Computed values

Crystal, Space group, System, Theory, Remark, Result, experimental value
monoclinic Ti3SiO8, "Cm, No. 8", "neutral oxygen vacancy (site 5 of 8), 36-atom cell", r²SCAN, -, calculated largest energy gap near the Fermi level 2.087 eV; calculated HOMO-LUMO gap 1.136 eV, -
trigonal ordered Mg0.125Cd0.5Hg0.375S, "P3m1, No. 156", "mercury-site antimony (site 3 of 3), 1 in 9", AM05, "doubtful: the moment doesn't fit the electron count, so bands are partly filled on this k-mesh", calculated largest energy gap near the Fermi level 0.827 eV; calculated HOMO-LUMO gap 0.000 eV, -
rhombohedral SnGeBi2Te5, "R3m, No. 160", -, HSE06, -, calculated largest energy gap near the Fermi level 0.421 eV; calculated HOMO-LUMO gap 0.421 eV, -
CdHgS2, R3m, -, LAK, -, calculated largest energy gap near the Fermi level 0.773 eV; calculated HOMO-LUMO gap 0.773 eV, -
tetragonal CsRb2IrO4, "I-4m2, No. 119", "oxygen-site nitrogen, 1 in 16", evGW0@r²SCAN, -, calculated largest energy gap near the Fermi level 2.588 eV; calculated HOMO-LUMO gap 2.588 eV, -
orthorhombic zinc silicon nitride, "Pna2_1, No. 33", "zinc-site manganese, 1 in 8", B3PW91, -, calculated largest energy gap near the Fermi level 4.321 eV; calculated HOMO-LUMO gap 4.321 eV; net μ_spin per cell 5 μ_B; maximum local spin moment 4.414 μ_B, -
TlC4O2F2, P-1, "In substituting for Tl, 1 in 4", HSE06, -, calculated largest energy gap near the Fermi level 3.125 eV; calculated HOMO-LUMO gap 3.125 eV, -
monoclinic LaAl3O6, "C2/c, No. 15", "lanthanum-site yttrium, 1 in 4", HSE06, -, calculated largest energy gap near the Fermi level 5.768 eV; calculated HOMO-LUMO gap 5.768 eV, -
orthorhombic ordered CdS0.125Se0.25Te0.625, "Pmm2, No. 25", "neutral selenium-on-tellurium antisite defect (site 1 of 3), 32-atom cell", HSE06, -, calculated largest energy gap near the Fermi level 1.196 eV; calculated HOMO-LUMO gap 1.196 eV, -
tetragonal strontium metatantalate, "P4/mmm, No. 123", "tantalum-site hafnium, 1 in 8", TPSS, -, calculated largest energy gap near the Fermi level 2.350 eV; calculated HOMO-LUMO gap 0.000 eV, "undoped SrTa2O6 (Pnma): band gap 4.4 eV (powder, diffuse-reflection absorption spectroscopy)"
orthorhombic ordered PbS0.5Se0.5, "Cmmm, No. 65", "lead-site tin (next to 2 S and 4 Se), 6.25% Sn", HSE06, -, calculated largest energy gap near the Fermi level 0.592 eV; calculated HOMO-LUMO gap 0.592 eV, "undoped PbS0.5Se0.5 (alloy, Fm-3m): band gap 0.33 eV (300 K)"
monoclinic ordered GaP0.375As0.625, "P2, No. 3", "neutral gallium-on-arsenic antisite defect (site 2 of 3), 32-atom cell", PBEsol, "doubtful: the moment doesn't fit the electron count, so bands are partly filled on this k-mesh", calculated largest energy gap near the Fermi level 0.509 eV; calculated HOMO-LUMO gap 0.000 eV, -
orthorhombic CaSc2SiN4, "Cmcm, No. 63", "nitrogen-site sulfur (next to 1 Si), 1 in 16", PBEsol, -, calculated largest energy gap near the Fermi level 1.167 eV; calculated HOMO-LUMO gap 0.000 eV, -
orthorhombic K2Ag2TiS4, "C222, No. 21", "neutral interstitial oxygen, 36-atom cell", PBEsol, -, calculated largest energy gap near the Fermi level 1.543 eV; calculated HOMO-LUMO gap 1.543 eV, -
RbFeS2O8, P-3, "N substituting for O (4-fold site), 1 in 24", HSE06, not the ground state; doubtful, calculated largest energy gap near the Fermi level 1.694 eV, -
CuZrBr6, C2, -, HISS, doubtful, calculated largest energy gap near the Fermi level 2.378 eV, -
alpha-rubidium azide, "I4/mcm, No. 140", "rubidium-site barium, 1 in 8", LDA, -, calculated largest energy gap near the Fermi level 3.863 eV; calculated HOMO-LUMO gap 0.000 eV, -
tetragonal KLaTi2O6, "P4/mmm, No. 123", -, vdW-DF, -, calculated largest energy gap near the Fermi level 1.889 eV; calculated HOMO-LUMO gap 1.889 eV, -
monoclinic BaZrSiO5, "C2/c, No. 15", -, LDA, -, calculated largest energy gap near the Fermi level 3.940 eV; calculated HOMO-LUMO gap 3.940 eV, -
Ba2LuBiO6, C2/m, -, HSE06, -, calculated largest energy gap near the Fermi level 3.366 eV; calculated HOMO-LUMO gap 3.366 eV, -
alpha-quartz germanium oxide, -, "germanium-site zinc, 1 in 9", LDA, -, calculated largest energy gap near the Fermi level 2.863 eV; calculated HOMO-LUMO gap 0.104 eV, "undoped GeO2 (hexagonal, quartz type, P3121): band gap 6.6 eV"
monoclinic GaAl2Sb3, "Cc, No. 9", "gallium-site mercury, 1 in 6", r²SCAN+rVV10, -, calculated largest energy gap near the Fermi level 1.074 eV; calculated HOMO-LUMO gap 0.000 eV, -
Pb7SnS6Se2, P-1, "Cu substituting for Pb (next to 5 S and 1 Se), 1 in 14", HSE06, "doubtful: the cells may differ in a second way, such as a distortion that only some of them made, so their differences needn't come from the stated change", calculated largest energy gap near the Fermi level 0.672 eV; calculated HOMO-LUMO gap 0.000 eV, -
tetragonal Na2TlPS4, "I-42m, No. 121", -, HSE06, -, calculated largest energy gap near the Fermi level 3.700 eV; calculated HOMO-LUMO gap 3.700 eV, -